Ba3Si2B6O16 (P-1): theory against experiment

Volume. Calculations give 11.49 Å³/atom with DFT (r2SCAN) and 11.31 Å³/atom with r2SCAN+rVV10. Experiment gives 11.49 Å³/atom (298 K, diffraction).